DFT results

Compound, Symmetry, System, measured, Method, Remark, Result
Sr9PN5, Cm, -, -, PET-OMat-S (machine-learned potential), -, volume 24.0 Å³/atom
Ta2Ru3VN6, P-6m2, -, -, optPBE-vdW, -, density of states within about 0.4 eV of the Fermi level 0.836 states/eV per atom
A-type yttria, P-3m1, -, Y2O3 (Ia-3): volume 14.89 Å³/atom (diffraction), r2SCAN, -, volume 13.5 Å³/atom
Ga3Al4N7, R3m, -, -, PET-MAD-S 1.6+D3(BJ) (machine-learned potential), -, volume 10.7 Å³/atom
PtNiAl2, I-4m2, -, -, mBEEF, -, volume 12.9 Å³/atom
PdPtTe2, C2/m, -, -, PET-MAD-S 1.6 (machine-learned potential), -, volume 22.0 Å³/atom
CaSnN2, P4/nmm, -, -, LDA, -, electron effective mass 0.23 m_e
Ba2CdWO6, I4/m, pressure: 6 GPa, "Ba2CdWO6 (Fm-3m) at ambient pressure: highest zone-centre phonon 845 cm⁻¹ (powder, Raman)", r2SCAN+D3(BJ)-ATM, without LO-TO splitting, highest zone-center phonon 871 cm-1
Zn2Al2S2Se3, P-3m1, -, -, rVV10, -, bulk modulus 43 GPa
ScMoN3, Cmcm, -, -, PET-OMAD-S (machine-learned potential), -, lowest optical phonon at the zone centre (negative if imaginary) 78.70 cm⁻¹; mean lattice thermal conductivity at 300 K 7.096 W/(m K); mean lattice thermal conductivity at 300 K with a single isotope of each element 7.179 W/(m K)
Ni6InSb, P-6m2, -, -, LDA (VWN), -, density of states within about 0.2 eV of the Fermi level 0.689 states/eV per atom
Sr2Ru4Si3Ge, Amm2, at 5 GPa, -, HSE06, -, calculated band gap 0.00 eV
Sr2GeO4 (strontium orthogermanate), P21/m, pressure: 2 GPa, -, PBEsol, -, lowest optical phonon at the zone centre (negative if imaginary) -32.65 cm⁻¹; mean electronic relative permittivity 3.382; long-wavelength refractive index (mean over directions) 1.839
NbTa2C2, R-3m, using the NbV2C2 cell parameters, -, PET-OMAD-S (machine-learned potential), -, lowest optical phonon at the zone centre (negative if imaginary) 122.1 cm⁻¹
ordered Zn0.25Cd0.75ZrBi, I4mm, -, -, PET-OMat-S (machine-learned potential), -, lowest optical phonon at the zone centre (negative if imaginary) 41.04 cm⁻¹
chalcopyrite AgGaS2, I-42d, "+2.4% uniaxial strain along [110], other dimensions held", "unstrained AgGaS2 (chalcopyrite, I-42d): band gap 2.75 eV", HSE06, -, "calculated smallest direct gap 2.176 eV; energy relative to the unstrained cell 3.908 meV/atom; uniaxial stress, positive in tension 2.344 GPa"
K6O2S, P-31m, -, -, SevenNet-l3i5 (machine-learned potential), -, elastic constant C44 9.89 GPa; Poisson's ratio (Hill average) 0.326; longitudinal speed of sound in a polycrystal 4.468 km/s; transverse speed of sound in a polycrystal 2.268 km/s; elastic Debye temperature 242.8 K
rock salt magnesium telluride, -, pressure: 0.5 GPa, MgTe (phase not stated) at ambient pressure: band gap 3.49 eV, MN12-SX, -, calculated band gap 1.69 eV
Hf2Si3C5, I-4m2, -, -, r2SCAN+rVV10, -, density of states within about 0.2 eV of the Fermi level 0.055 states/eV per atom
Al2Ga2P3As, P3m1, -, -, r2SCAN, -, lowest optical phonon at the zone centre (negative if imaginary) 65.75 cm⁻¹
YScO2H2, P-4m2, -, -, MS1, -, volume 11.1 Å³/atom
Hf2InB2, Cmmm, on the lattice of Ti2InB2, -, r2SCAN, -, resistivity at 300 K 14.5 μΩ cm
TaAu, Cmme, at 10 GPa, -, PBEsol, -, volume 16.5 Å³/atom
rhombohedral lanthanum ferrite, -, pressure: 2.5 GPa, -, HSE06, doubtful, calculated band gap 1.83 eV